Computed values

At the r2SCAN+D3(BJ)-ATM level, AcLuS3 [Cmcm] shows an enthalpy of formation of -2.57 eV atom⁻¹.

According to SevenNet-l3i5+D3(BJ) (machine-learned potential), Ba2YO3F [P4/nmm] (remark: without LO-TO splitting) has a top zone-centre optical mode of 571 1/cm.

According to r2SCAN+D3(BJ), La2AlSi2 [Immm] has a N(E) within ~0.2 eV of E_F of 0.658 states/eV per atom.

At the DFT (r2SCAN) level, SrTaF7 [P21/m] shows a Ta–neighbour distance averaged over the 7 closest atoms of 1.960 angstrom.

According to PBEsol+DMFT, wolframite-type nickel molybdate (-3% biaxial strain in the (001) plane, other dimensions held) (remark: not the ground state) has a calculated band-gap energy of 2.40 eV. In the lab, unstrained NiMoO4 (P2/c) shows a band gap of 1.7 eV (polycrystal, 295 K, optical reflectance edge).

According to DD-RSH-CAM, ScAlCO [P63mc] (+1.6% uniaxial strain along [1-100]) has a calculated smallest direct gap of 3.664 eV.

At the hybrid DFT (HSE06) level, HfAu3 [I4/mmm] shows a N(E) within ~0.2 eV of E_F of 0.384 states/eV per atom and an average Fermi velocity of 7.442 10⁵ m/s.

According to r2SCAN+rVV10, TiNi [Pnma] has an enthalpy of formation of -0.41 eV atom⁻¹. Experiment gives TiNi (B2, Pm-3m) a formation enthalpy of -67 kJ/mol.

At the rSCAN level, NbGe [P63/mmc] shows an atomic volume of 18.0 Å^3/atom.

According to DFT (r2SCAN), cubic perovskite lithium tantalate has an ε_∞ (isotropic average) of 4.686, a mean long-wavelength refractive index of 2.165 and a Δn (n_e − n_o) of 0.000. In experiments on LiTaO3 (R3c), the electronic permittivity is 4.75 (single crystal, at 500 nm, along c, square of index near 500 nm, not long-wavelength limit), the refractive index is 2.175 (single crystal, at 589 nm) and the size of the birefringence is 0.002 (at 632.8 nm).

According to DFT-LDA, alpha-bismuth triborate [C2] (remark: doubtful: it relaxed to a cell whose proportions differ from the given one's by over 8%) has an enthalpy of formation of -2.44 eV atom⁻¹.

According to hybrid DFT (HSE06), InGa5N4As2 [P1] has an enthalpy of formation of -0.21 eV atom⁻¹.

According to DFT (PBEsol), MgCd2STe2 [P3m1] (remark: doubtful) has a static dielectric constant ε_0 of 10.6.

According to mTASK, RbAgH2I4 [I222] has a calculated band-gap energy of 4.42 eV.

At the hybrid DFT (HSE06) level, InAl4P4Sb [R3m] (+3% uniaxial strain along [11-20], other dimensions held) shows a calculated smallest direct gap of 1.240 eV.

According to hybrid DFT (HSE06), ZrTaSi [Imma] has a lowest optical phonon frequency at Γ (imaginary shown as negative) of 65.66 1/cm.